DFT results

Calculations on In5Sb3Se3 in Pmm2 with LAK yield a calculated band gap of 0.43 eV.
With HISS, we obtain for CdI2-type GeI2 (+1.5% biaxial strain in the (0001) plane, other dimensions held) a calculated band gap of 2.84 eV. Experiment gives unstrained GeI2 (P-3m1) a band gap of 2.59 eV (optical measurement).
Calculations on Ba2MgInAu4Zn4 in C2/m with HISS yield a calculated band gap of 0.00 eV.
Calculations on AlHfTaO6 in P42nm with HSE06 yield a calculated band gap of 4.49 eV.
Calculations on TiSb2 in I4/mmm with HSE06 yield a calculated band gap of 0.00 eV.
Calculations on BaAl2S4 in Cccm with PBEsol yield a calculated band gap of 3.67 eV. In the lab, BaAl2S4 (cubic, Pa-3) shows a band gap of 4.1 eV.
Calculations on ordered PbS0.4Se0.6 in I4/mmm (+3% biaxial strain in the (001) plane, other dimensions held) with evGW0@r2SCAN yield a calculated band gap of 0.83 eV.
Calculations on Hf3N4 in C2/m with HSE12s yield a calculated band gap of 1.96 eV. Experiment gives Hf3N4 (cubic (c-Hf3N4), I-43d) a band gap of 1.8 eV.